Computed values

1. Ga2PAs in P3m1: DFT (PBE) theoretical min. direct gap 0.700 eV; vs measured: GaP0.5As0.5 (alloy, F-43m): smallest direct gap 2.04 eV (polycrystal, 1e+17 carriers per cm³, 300 K, electroreflectance)
2. rock-salt PbTe in Fm-3m: GW (G0W0@LDA) theoretical min. direct gap 1.058 eV; vs measured: smallest direct gap 0.32 eV (rocksalt, 300 K, direct)
3. Hf2O9Pb3Ti in P4/mmm, at 4 GPa: r2SCANh theoretical min. direct gap 2.787 eV
4. Nb2O5 in Pmmn, -3% biaxial strain in the (010) plane: HSE06@PBE theoretical min. direct gap 4.473 eV; vs measured: unstrained Nb2O5 (orthorhombic, Pbam): band gap 3.5 eV
5. cubic perovskite BaO3Zr, ε_biax = -1.6% in the (110) plane: GW (G0W0@LDA) theoretical min. direct gap 4.934 eV; vs measured: unstrained BaO3Zr (cubic perovskite, Pm-3m): smallest direct gap 4.89 eV (UV-visible transmittance)
6. ScSb3Se2Te4 in R3m: PBE+D3(BJ) theoretical min. direct gap 0.230 eV
7. GaLuN3Y in Imm2: r2SCAN meta-GGA theoretical min. direct gap 1.993 eV
8. SrPbTi2O6 in Fm-3m: r2SCAN meta-GGA theoretical min. direct gap 2.378 eV